Simulation summary

We ran DFT-HSE06 on CsAg2Bi in R-3m and found that its computed electronic band gap is 0.00 eV.
When LiSi$_{6}$S in #166 is calculated with r2SCAN+rVV10, the computed electronic band gap is 0.85 eV.
When MnP-type palladium monogermanide in #62 is calculated with DFT-PBEsol, the computed electronic band gap is 0.00 eV.
We ran DFT-HSE06 on La$_{2}$ZnO$_{4}$ in #139 and found that its computed electronic band gap is 1.98 eV.
We ran DFT-HSE06 on KHBr$_{2}$ in #140 and found that its computed electronic band gap is 5.54 eV.
We ran DFT-HSE06 on lead bromide iodide in #62 and found that its computed electronic band gap is 3.50 eV.
We ran DD-RSH-CAM with spin-orbit coupling on BeTh$_{2}$O$_{4}$Se in #57 and found that its computed electronic band gap is 4.63 eV.
When TlNi$_{2}$S$_{3}$ in #166 is calculated with DFT-HSE06, the computed electronic band gap is 1.25 eV.
We ran DFT-HSE06 on NaAsSeS in Cc and found that its computed electronic band gap is 1.56 eV.
We ran DFT-HSE06 on Pd$_{2}$SeI$_{2}$ in #119 and found that its computed electronic band gap is 0.58 eV.
When RuAsP in #31 is calculated with DFT-HSE06, the computed electronic band gap is 0.99 eV. Experiment gives RuAsP (phase not stated) a band gap of 0.8 eV.
We ran DFT-HSE06 on lead cyanamide in #11 and found that its computed electronic band gap is 1.98 eV.
When beta-GaSe in P63/mmc is calculated with DFT-HSE06, the computed electronic band gap is 1.81 eV. Experimentally, it has a band gap of 2.0 eV.
When In2SiS3 in P-1 is calculated with DFT-HSE06, the computed electronic band gap is 1.80 eV.
We ran DFT-r2SCAN on La3Th in P4/mmm and found that its computed electronic band gap is 0.00 eV.
When Li2RbBr3 in Immm is calculated with DFT-HSE06, the computed electronic band gap is 5.51 eV.
We ran DFT-HSE06 on Tl$_{2}$SnAs$_{2}$Se$_{6}$ in #147 and found that its computed electronic band gap is 1.13 eV. In the lab, Tl2SnAs2Se6 (P-3) shows a band gap of 1.08 eV (powder, diffuse reflectance).
When LiZnP in F-43m is calculated with DD-r2SCANH with spin-orbit coupling, the computed electronic band gap is 2.08 eV. In experiments on LiZnP (F-43m), the band gap is 2.12 eV (95 K).
When potassium tetrachloroborate in #62 is calculated with DFT-HSE06, the computed electronic band gap is 7.16 eV.
We ran an optimally tuned hybrid with spin-orbit coupling on LiCdBSe3 in Cc and found that its computed electronic band gap is 3.89 eV.
When LiYCu$_{2}$P$_{2}$ in #164 is calculated with DFT-r2SCAN, the computed electronic band gap is 0.00 eV.
When LiSrAs in P-6m2 is calculated with DFT-r2SCAN, the computed electronic band gap is 1.02 eV.
When LiLuCl$_{4}$ in #13 is calculated with DFT-HSE06, the computed electronic band gap is 6.23 eV.
We ran G0W0 with spin-orbit coupling on Tl$_{4}$BaCl$_{6}$ in #123 and found that its computed electronic band gap is 4.04 eV.
We ran DFT-HSE06 on Pb$_{2}$(NO$_{3}$)F$_{3}$ in #8 and found that its computed electronic band gap is 4.94 eV.
We ran an optimally tuned hybrid with spin-orbit coupling on CsZnAuCl$_{4}$ in #5 and found that its computed electronic band gap is 6.04 eV.
When Rb$_{2}$GaCrI$_{6}$ in #2 is calculated with DFT-HSE06, the computed electronic band gap is 1.31 eV.
When W2TaNaS6 in P-62m is calculated with DFT-r2SCAN, the computed electronic band gap is 1.35 eV.
We ran GW (G0W0@r2SCAN) on Ge$_{3}$As$_{2}$S$_{3}$ in #31 (start: r²SCAN) and found that its computed electronic band gap is 1.23 eV.
We ran r2SCAN+rVV10 on Ti$_{3}$Mo$_{3}$Al$_{2}$ in #155 and found that its computed electronic band gap is 0.00 eV.
When HgAs$_{2}$O$_{6}$ in #162 is calculated with HSE06+D3, the computed electronic band gap is 2.81 eV.
When BiSI in P3m1 is calculated with G0W0 with spin-orbit coupling, the computed electronic band gap is 1.44 eV. In the lab, BiSI (Pnma) shows a band gap of 1.63 eV (band-edge photoluminescence peak at room temperature).